Computed values

According to r²SCAN, alpha-Ta5Si3 (I4/mcm) has a lattice parameter along the a axis of 6.530 Å, a lattice parameter c of 11.87 Å, a ρ$_{calc}$ of 12.98 g/cc, a ⟨d$_{NN}$⟩ of 2.558 Å, a shortest Si–X distance (X in the first shell) of 2.393 Å and a longest Si bond length in the first coordination shell of 2.968 Å. In the lab, it shows a = 6.513 Å (T2, tetragonal) and a density of 12.66 g/cm³ (tetragonal).
According to SevenNet-l3i5+D3(BJ) (machine-learned potential), M'-YTaO4 (P2/c) (started as P2/c) has a cell volume per atom of 12 Å^3/atom. As measured, YTaO4 (P2/c) has a volume of 12.21 Å³/atom (diffraction).
According to rev-vdW-DF2, ordered FeS$_{0.5}$Se$_{0.5}$ (P4/nmm) (+3% (001) biaxial strain, out-of-plane dimension fixed) (remark: doubtful) has a ⟨d$_{NN}$⟩ of 2.248 Å, a shortest S–X distance (X in the first shell) of 2.190 Å and a longest S bond length in the first coordination shell of 2.190 Å.
According to PBEsol, InGaAlN3 (P3m1) (remark: doubtful) has a static ε$_r$ of 12.
At the PBE+D3(BJ) level, NbW3S5Se3 (Pm) (+1.5% biaxial strain in the (001) plane) shows a cell volume per atom of 19 Å^3/atom.
According to PBEsol, cubic perovskite AlYO$_3$ (Pm-3m) has a reciprocal of the direction-averaged inverse hole effective mass of 0.723 mₑ, a VRH shear modulus G of 148.2 GPa, an E$_{Hill}$ of 361.9 GPa, an elastic modulus C$_{11}$ of 404.6 GPa and an elastic modulus C$_{12}$ of 121.9 GPa.
At the r²SCAN level, PdCuSn8 (C222) shows an average DOS within approximately ±0.2 eV of the Fermi level of 0.364 states/eV per atom.
According to optB88-vdW, In$_5$P$_3$Bi$_2$ (I-4m2) (remark: doubtful) has an average DOS within approximately ±0.2 eV of the Fermi level of 0.041 states/eV per atom.
According to r²SCAN, Cu3Sn (P63/mmc) (-1.5% uniaxial strain along [1-100]) has a cell volume per atom of 14 Å^3/atom. Experiment gives unstrained Cu3Sn (Cmcm) a volume of 14.29 Å³/atom (293 K, diffraction).
According to LDA, SnSi$_5$ (I-4m2) has an elastic modulus C$_{33}$ of 142.2 GPa and an elastic modulus C$_{44}$ of 66.83 GPa.
According to PBE, Sb$_3$V$_3$N$_8$ (Pm) (remark: doubtful) has an E$_{form}$ of -0.1 eV atom⁻¹.
According to PBE, a sheet of GeS (remark: doubtful: it relaxed to a cell whose proportions differ from the given one's by over 8%) has an electron affinity of 3.3 eV.
According to PBEsol, ordered Zr$_{0.25}$Ti$_{0.75}$Si$_2$ (Amm2) (uniaxial strain ∥ [100]: +1.5%) has an energy relative to the unstrained structure of 2.698 meV per atom and a uniaxial normal stress (compression negative) of 3.787 GPa.
At the LDA level, PdPt$_3$Si$_4$ (Pm) ((010) plane strained biaxially by +2.25%) shows a cell volume per atom of 15 Å^3/atom.
According to LDA, h-BN (uniaxial strain ∥ [11-20]: +0.8%) has a cell volume per atom of 9 Å^3/atom. In experiments on unstrained BN (P63/mmc), the volume is 9.04 Å³/atom (diffraction).
At the PBEsol level, hexagonal diamond Si (P6$_3$/mmc) ((0001) plane strained biaxially by +3.6%) shows a perpendicular strain ε$_⊥$ along the (0001) normal of -1.120 %.